Task: estimate the r²SCAN result for L12 ScAl3 (remark: without LO-TO splitting).
Answer: highest zone-center phonon frequency 346 cm⁻¹

Task: estimate the r2SCAN+rVV10 result for HgP2 in R3m (remark: without LO-TO splitting).
Answer: highest zone-center phonon frequency 539 cm⁻¹

Task: estimate the r²SCAN result for Sr2HfSnO6 in P2_1/c (remark: without LO-TO splitting).
Answer: highest zone-center phonon frequency 790 cm⁻¹

Task: estimate the r²SCAN result for Hf2Co in Fd-3m (remark: has imaginary modes; without LO-TO splitting).
Answer: highest zone-center phonon frequency 185 cm⁻¹

Task: estimate the r²SCAN result for Zr(SO4)2 in Pnma (remark: without LO-TO splitting).
Answer: highest zone-center phonon frequency 1358 cm⁻¹

Task: estimate the r²SCAN result for SrGa2O(BO3)2 in R32 (remark: has imaginary modes; without LO-TO splitting).
Answer: highest zone-center phonon frequency 1264 cm⁻¹

Q: What does r2SCAN+rVV10 give for FrYbCl3 in Pm-3m (remark: without LO-TO splitting)?
A: The highest zone-center phonon frequency is 244 cm⁻¹.

Task: estimate the r²SCAN result for h-BN-type MgO (remark: without LO-TO splitting).
Answer: highest zone-center phonon frequency 553 cm⁻¹
In experiments on MgO (rocksalt, Fm-3m), the highest zone-centre phonon is 396.5 cm⁻¹ (single crystal, 295 K, infrared reflectance).

Q: What does r²SCAN give for Na4BiIn3S8 in R-3m (remark: without LO-TO splitting)?
A: The highest zone-center phonon frequency is 297 cm⁻¹.

Q: What does r2SCAN+rVV10 give for Na2Al2TeS3 in C2 (remark: without LO-TO splitting)?
A: The highest zone-center phonon frequency is 448 cm⁻¹.

Task: estimate the r²SCAN result for Rh2TeO6 in P4_2/mnm (remark: has imaginary modes; without LO-TO splitting).
Answer: highest zone-center phonon frequency 771 cm⁻¹

Task: estimate the r²SCAN result for Tb3GaO6 in Cmc2_1 (remark: without LO-TO splitting).
Answer: highest zone-center phonon frequency 673 cm⁻¹

Q: What does r²SCAN give for Mg2MnIn3S8 in C2/m (remark: without LO-TO splitting)?
A: The highest zone-center phonon frequency is 363 cm⁻¹.

Task: estimate the r2SCAN+U+rVV10 result for Rb2WCl6 in C2/m (remark: without LO-TO splitting).
Answer: highest zone-center phonon frequency 347 cm⁻¹
Experiment gives Rb2WCl6 (Fm-3m) a highest zone-centre phonon of 348 cm⁻¹ (powder, Raman).

Q: What does r²SCAN give for Bi3PtO7 in C2221 (remark: has imaginary modes; without LO-TO splitting)?
A: The highest zone-center phonon frequency is 665 cm⁻¹.

Task: estimate the r²SCAN result for CuTiF6 in P-1 (remark: without LO-TO splitting).
Answer: highest zone-center phonon frequency 649 cm⁻¹